DFT results

compound & symmetry & case & theory & remark & computed energy band gap [eV] & experimental value \\
\hline
cubic CsO$_4$Cl & - & under biaxial strain of +2.4% in the (001) plane, other dimensions fixed & PBE0@PBE & - & 7.85 & - \\
ordered Sn$_{0.5}$Ge$_{0.5}$O$_2$ & Cmmm, #65 & uniaxially strained by -1.5% along [001] & GW (G0W0 from PBE) & - & 2.73 & - \\
zinc-blende ZnS & - & under +3% shear between [110] and [001] & GW (G0W0 from LDA) & - & 3.30 & unstrained ZnS (zincblende, F-43m): band gap = 3.54 eV (300 K, direct) \\
Ca1 Se4 Sn2 Zn1 & P4mm, #99 & external pressure of 2 GPa & LDA & - & 0.00 & - \\
B1 In1 N2 & P3m1, #156 & - & LAK & - & 1.31 & - \\
Mn1 S1 & Cmc2$_1$, #36 & uniaxially strained by +1.5% along [100] & HSE06 & - & 3.48 & - \\
Ga1 Lu1 O3 & P3m1, #156 & -2.4% equibiaxial strain in (0001) & GW (G0W0 from PBE) & doubtful: the step to a band edge, which was taken from another method's bands, may not hold here & 0.25 & - \\
1T-SnSe$_2$ & P$\bar{3}$m1, #164 & under +1.5% shear between [1$\bar{1}$00] and [11$\bar{2}$0] & r²SCAN+D3(BJ) & - & 0.55 & SnSe2 (P-3m1): band gap = 1.0 eV (n-type) \\
nitratine (NaNO$_3$) & - & -2.4% equibiaxial strain in (0001) & HSE06@PBE & - & 5.14 & - \\
monoclinic InGaO$_3$ & - & external pressure of 10 GPa & LDA & - & 1.76 & InGaO3 (β-Ga2O3 type, C2/m) at ambient pressure: band gap = 3.3 eV (approximate) \\
Ge1 O8 Ti3 & P2, #3 & - & PBEsol+U & - & 2.42 & - \\
MgZn3O4 & P3m1 & -3% uniaxial strain along [0001] & PBE0@PBE & - & 3.80 & Mg0.25Zn0.75O (alloy, wurtzite, P63mc): band gap = 3.8 eV (film, 300 K, optical absorption) \\
O2 Pb1 Zn1 & P4/nmm, #129 & - & LAK & - & 1.79 & - \\
ZnHgS2 & P-4m2 & - & GLLB-SC & - & 1.47 & - \\
Al3 As2 P1 & I$\bar{4}$m2, #119 & uniaxially strained by +2.4% along [001] & GW (G0W0 from PBE) & - & 2.06 & - \\
zinc-blende Si$_{0.5}$Ge$_{0.5}$ & - & -0.5% equibiaxial strain in (001) & PBE0 & - & 1.69 & Si0.5Ge0.5 (alloy, amorphous): optical gap = 1.43 eV (film, hydrogenated a-Si,Ge:H, about 50 at.% Ge, magnetron sputtered, Tauc plot) \\
As1 I1 W1 & Pm, #6 & under biaxial strain of -4.5% in the (001) plane, other dimensions fixed & vdW-DF-C09 & - & 0.00 & - \\
ordered GaSb$_{0.75}$As$_{0.25}$ & P$\bar{4}$3m, #215 & - & r2SCAN & doubtful: the gap is so narrow that the bands may be crossed or inverted & 0.11 & GaSb0.75As0.25 (alloy, F-43m): band gap = 0.68 eV (polycrystal, 300 K, optical) \\
Ag2 As1 Bi1 S6 Sn1 & P312, #149 & - & r2SCAN & doubtful: the gap is so narrow that the bands may be crossed or inverted & 0.11 & - \\
Cd1 Se2 Sn1 & P4mm, #99 & - & rVV10 & - & 0.00 & - \\
K2AgFeF6 & Fm-3m & - & SCAN & - & 0.96 & - \\
body-centered cubic V & - & external pressure of 6 GPa & PBEsol & - & 0.00 & V (Im-3m) at ambient pressure: band gap = 0 eV (a metal, no gap) \\
Ge2 Pb1 Se3 & P$\bar{3}$m1, #164 & +0.8% equibiaxial strain in (0001) & PBEsol & - & 0.00 & - \\
Cs2 Te3 & Cmc2$_1$, #36 & under +0.75% shear between [100] and [010] & HSE06@PBE & - & 1.09 & - \\
Mn1 O3 Sb1 & C2/c, #15 & ferromagnetic & r2SCAN & - & 0.00 & - \\
HfNbTi2O8 & Pmmm & at 8 GPa & TPSS & - & 0.00 & - \\
Sn3V2O8 & - & sheet & HSEsol & - & 3.15 & - \\
LuScO2Br2 & P4mm & -3.6% biaxial strain in the (001) plane, other dimensions held & revPBE & - & 3.66 & - \\
Al4 C5 Hf1 Zr1 & R3m, #160 & -1.5% equibiaxial strain in (0001) & PBEsol & - & 0.00 & - \\
ordered Sn$_{0.5}$Si$_{0.5}$O$_2$ & I$\bar{4}$, #82 & in the unit cell of GeSiO$_4$ & PBEsol & - & 3.17 & - \\
ordered Cs$_{0.5}$Na$_{0.5}$Cl & R$\bar{3}$m, #166 & -1.5% equibiaxial strain in (0001) & HSE06@PBE & - & 5.89 & - \\
Re1 S1 Te1 & F$\bar{4}$3m, #216 & - & HSE06 & - & 0.55 & - \\